1. NiPtCo (P3m1): r²SCAN total magnetic moment per atom 0.98 μ_B/atom
2. Co (Fm-3m): PBE total magnetic moment per atom 1.66 μ_B/atom [measured: saturation moment per atom 1.8 μB (fcc)]
3. NiMnSeTe (P3m1): PBE total magnetic moment per atom 0.80 μ_B/atom
4. AlCuCo (P3m1): PBEsol total magnetic moment per atom 0.36 μ_B/atom
5. CrPCl, 2D form, bilayer, 180° twist, P on top of Cr: rev-vdW-DF2 total magnetic moment per atom 0.67 μ_B/atom
6. NiCoFe2Mn2 (P4mm), SL with (m, n) = (1, 1): r²SCAN total magnetic moment per atom 2.40 μ_B/atom
7. MnCdO2 (P3m1): optB88-vdW (remark: not the ground state) total magnetic moment per atom 1.21 μ_B/atom
8. Zn2Mn6CN (P4/mmm): LDA total magnetic moment per atom 0.85 μ_B/atom
9. NiSO, 2D form, bilayer, 180° twist, O on top of S: LDA total magnetic moment per atom 0.08 μ_B/atom
10. rutile VO2 (P42/mnm): LAK total magnetic moment per atom 0.33 μ_B/atom
11. CuPtCo (Imm2): LAK total magnetic moment per atom 0.80 μ_B/atom
12. MnCuCdIn (P4mm): r²SCAN total magnetic moment per atom 0.90 μ_B/atom
13. NiPtCoFe (P4/mmm): PBEsol total magnetic moment per atom 1.34 μ_B/atom [measured: NiPtCoFe (alloy, Fm-3m): saturation moment per atom 1.452 μB (50 K, isothermal magnetization)]
14. NbVO4 (Cmmm), 1 + 1 superlattice: PBEsol total magnetic moment per atom 0.30 μ_B/atom
15. L10 PdNi (P4/mmm), SL with (m, n) = (1, 1): RPBE total magnetic moment per atom 0.54 μ_B/atom
16. MnCoAs4 (P2/m): LDA (VWN) total magnetic moment per atom 0.12 μ_B/atom
17. GdLaO3 (P3m1): RPBE total magnetic moment per atom 1.40 μ_B/atom
18. FeI2, 2D form, bilayer, parallel stacking, I over Fe: r²SCAN total magnetic moment per atom 1.33 μ_B/atom
19. Ni2FeMnGe2 (P-6m2), SL with (m, n) = (2, 2): r²SCAN total magnetic moment per atom 1.09 μ_B/atom
20. Mn6AgZnC2 (P4/mmm): HSE03 total magnetic moment per atom 2.08 μ_B/atom
21. NiCdS2 (P3m1): LDA (remark: doubtful: it relaxed to a cell whose proportions differ from the given one's by over 8%) total magnetic moment per atom 0.00 μ_B/atom
22. CoFeMn (I4mm): PBEsol total magnetic moment per atom 1.97 μ_B/atom
23. NiPdCoFe (Pmmm): PBE total magnetic moment per atom 1.39 μ_B/atom [measured: NiPdCoFe (alloy, Fm-3m): saturation moment per atom 1.453 μB (50 K, isothermal magnetization)]
24. NiCuPt2Co2 (Pmm2), SL with (m, n) = (1, 1): LDA (VWN) total magnetic moment per atom 0.81 μ_B/atom
25. VAsBr, 2D form: LDA total magnetic moment per atom 0.20 μ_B/atom
26. Mn2S2TeSe (Pm), SL with (m, n) = (1, 1): LDA total magnetic moment per atom 0.85 μ_B/atom
27. CoMnY (Imma): RPBE total magnetic moment per atom 0.86 μ_B/atom
28. NiMnAs (Pmm2): MS2 total magnetic moment per atom 0.75 μ_B/atom
29. Mo2Ti2CN3 (P3m1): LDA (remark: doubtful) total magnetic moment per atom 0.00 μ_B/atom
30. Fe3Mn3Ge2 (P-6m2): SCAN total magnetic moment per atom 1.71 μ_B/atom
31. stannite-type SnMnCu2S4: PBE total magnetic moment per atom 0.61 μ_B/atom [measured: saturation moment per atom 0.5875 μB (in a saturating field, 1.4 K, vibrating-sample magnetometry)]
32. Al2MnNi (P4/mmm): PW91 total magnetic moment per atom 0.54 μ_B/atom [measured: Ni0.5Mn0.5Al (alloy, Pm-3m): saturation moment per atom 0.385 μB (4 K, vibrating sample magnetometry)]